DFT results

| Compound | Space group | Theory | ΔEf [eV per atom] | experiment |
|---|---|---|---|---|
| BaGa2GeS6 | P1 | r²SCANh | -1.14 | - |
| Ba3Ge2N2 | P21/m | r2SCAN | -0.76 | - |
| BaSi | Cmcm | r2SCAN | -0.53 | formation enthalpy = -100 kJ/mol, or -0.519 eV per atom (give or take 0.03, by Knudsen effusion) |
| La2NiTiO6 | R-3 | r²SCAN+U | -3.24 | - |